Calculated properties

Within r2SCAN, cubic BaOs4Sb12 [#204] is found to have an a-axis length of 9.402 Å. Experiment gives BaOs4Sb12 (Im-3) a = 9.335 Å (powder, X-ray diffraction).
hexagonal PuGa3 [#194] was studied in PBEsol (remark: not the ground state), where its a-axis length equals 6.129 Å and its cell parameter along the c axis equals 4.548 Å. When it is measured, a = 6.3, c = 4.54 Å (Ni3Sn type).
A substitutional Ge impurity at the Si site (Ge(Si)) in tetragonal YAu2Si2 [#139] (1 in 10) was studied in r2SCAN, where its a-axis length equals 4.266 Å, its cell parameter along the c axis equals 10.18 Å, its mean dopant–neighbour distance over the 5 closest atoms equals 2.586 Å and its relative change in volume per atom equals 0.741 %.
Sc2Zr2N3 [C2/m] was studied in r2SCAN, where its a-axis length equals 10.71 Å, its b lattice parameter equals 3.237 Å, its cell parameter along the c axis equals 5.572 Å, its crystal density equals 5.509 g/cc, its average nearest-neighbor distance ⟨dNN⟩ equals 2.212 Å and its angle β between the conventional lattice vectors a and c equals 101.1 deg.
A substitutional Pt impurity at the Au site (Pt(Au)) in tetragonal CaAu4Cd2 [#139] (1 in 16) was studied in r2SCAN, where its a-axis length equals 7.138 Å, its cell parameter along the c axis equals 5.551 Å, its mean dopant–neighbour distance over the 11 closest atoms equals 2.971 Å and its relative change in volume per atom equals -0.531 %.
Within r²SCAN+rVV10, tetragonal CdSn2Se2S [#139] is found to have an a-axis length of 4.179 Å, a cell parameter along the c axis of 17.23 Å, a crystal density of 5.958 g/cc, an average nearest-neighbor distance ⟨dNN⟩ of 2.698 Å, a mean interatomic distance between sulfur and its 6 nearest neighbouring atoms of 2.868 Å and a mean interatomic distance between selenium and its 6 nearest neighbouring atoms of 2.957 Å.
A substitutional Mn impurity at the Ti site (Mn(Ti)) (site 2 of 2) in tetragonal Ti2Ir2Co2ZnGa [#115] (1 in 8) was studied in r2SCAN, where its a-axis length equals 4.225 Å, its cell parameter along the c axis equals 5.965 Å, its mean dopant–neighbour distance over the 8 closest atoms equals 2.566 Å and its relative change in volume per atom equals -0.579 %.
Within r2SCAN, ScRuGa3 [Pm-3m] is found to have an a-axis length of 6.216 Å.
rhombohedral Au2SnSb2 [#166] was studied in r2SCAN, where its a-axis length equals 4.150 Å and its cell parameter along the c axis equals 24.23 Å.
Ta3Pd7Au2 [I4/mmm] was studied in r2SCAN, where its a-axis length equals 3.938 Å and its cell parameter along the c axis equals 24.13 Å.
Within r2SCAN, a substitutional O impurity at the C site (O(C)) (next to 2 Hf and 4 Ti) in monoclinic Ti3Hf2C2N3 [#5] (1 in 10) is found to have an a-axis length of 5.387 Å, a b lattice parameter of 15.61 Å, a cell parameter along the c axis of 3.130 Å, a mean dopant–neighbour distance over the 6 closest atoms of 2.283 Å and a relative change in volume per atom of -0.106 %.
A substitutional Cd impurity at the Al site (Cd(Al)) (next to 4 As) in orthorhombic Al3BP2As2 [#25] (1 in 12) was studied in r2SCAN, where its a-axis length equals 3.737 Å, its b lattice parameter equals 3.739 Å, its cell parameter along the c axis equals 11.17 Å, its mean dopant–neighbour distance over the 4 closest atoms equals 2.560 Å and its relative change in volume per atom equals 0.963 %.